compound	space group	case	experiment	method	remark	highest Γ-point phonon frequency [cm^-1]
L12-ordered Cu3Ag	-	ε_biax = +1% in the (001) plane	-	EAM (force field)	without LO-TO splitting	233
SnSi7C8	P3m1	-	-	PBE	without LO-TO splitting	926
TaRuCoAl	P4mm	at 4 GPa	-	PBEsol	without LO-TO splitting	385
AuNi2Sn	P-6m2	-	-	SevenNet-l3i5 (machine-learned potential)	without LO-TO splitting	266
TiWRh3Co3	P-4m2	-	-	SevenNet-0 (machine-learned potential)	without LO-TO splitting	199
cuprite Cu2O	-	under uniaxial strain of +1.5% in the [111] direction	unstrained Cu2O (cuprite, Pn-3m): highest zone-centre phonon 605 cm⁻¹ (single crystal, infrared reflectance with Kramers-Kronig transformation)	PBE	without LO-TO splitting	617
CdTe	-	under uniaxial strain of +1.2% in the [001] direction	unstrained CdTe (F-43m): highest zone-centre phonon 141 cm⁻¹ (Raman scattering)	AM05	without LO-TO splitting	138
Ge3Sn3N8	Cc	-	-	SevenNet-0 (machine-learned potential)	without LO-TO splitting	763
Fe3Pd4Ni2Si3	P-3m1	-	-	MACE-MPA-0 (machine-learned potential)	without LO-TO splitting	322
rutile TiO2	P42/mnm	-2% uniaxial strain along [001]	unstrained TiO2 (rutile, P42/mnm): highest zone-centre phonon 826 cm⁻¹ (Raman-active B2g mode)	PBE	without LO-TO splitting	773
Mg3ZnO4	C2/m	ε_biax = +1.5% in the (001) plane	-	rigid-ion Morse (force field)	without LO-TO splitting	678
WTiO4	Cmmm	-	-	CHGNet 0.3.0 (machine-learned potential)	doubtful: it relaxed to a cell whose proportions differ from the given one's by over 8%; without LO-TO splitting	517